Computed values

Task: estimate the r2SCAN+rVV10 result for orthorhombic NbCo in No. 51.
Answer: cell volume per atom 13.8 Å3/atom

Q: What does PBEsol give for monoclinic CaMg5N4 in No. 5?
A: The cell volume per atom is 12.9 Å3/atom.

Task: estimate the r2SCAN result for full-Heusler FeCo2Ga (under biaxial strain of +1.6% in the (001) plane).
Answer: cell volume per atom 11.6 Å3/atom
In the lab, unstrained FeCo2Ga (Fm-3m) shows a volume of 11.80 Å³/atom (diffraction).

Q: What does GAM give for orthorhombic SrSbO2Cl in No. 63?
A: The cell volume per atom is 20.1 Å3/atom.

Task: estimate the PET-OMat-S+D3(BJ) (machine-learned potential) result for CdIn2GeSb2As2 in Fmm2.
Answer: cell volume per atom 30.0 Å3/atom

Task: estimate the CAM-B3LYP+SOC result for monoclinic Ag2HgSnSTe3 in No. 8 (pressure: 4 GPa).
Answer: cell volume per atom 29.5 Å3/atom

Task: estimate the PBEsol result for rhombohedral NaSr2TlCl6 in No. 146.
Answer: cell volume per atom 30.8 Å3/atom

Task: estimate the MACE-MPA-0 (machine-learned potential) result for trigonal Ba3Ag2Cd2As4 in No. 164.
Answer: cell volume per atom 28.3 Å3/atom

Q: What does PBEsol give for monoclinic In3GaP3As in No. 6 (pressure: 4 GPa)?
A: The cell volume per atom is 23.4 Å3/atom.

Q: What does r2SCAN+D3(BJ) give for AgCN in P6mm (remark: doubtful: it relaxed to a cell whose proportions differ from the given one's by over 8%)?
A: The cell volume per atom is 16.8 Å3/atom.

Q: What does PET-OMat-S (machine-learned potential) give for hexagonal Mn3N in No. 182 (remark: not the ground state)?
A: The cell volume per atom is 10.1 Å3/atom.

Q: What does SCAN+rVV10 give for monoclinic Zn2PbSeS3 in No. 8?
A: The cell volume per atom is 23.2 Å3/atom.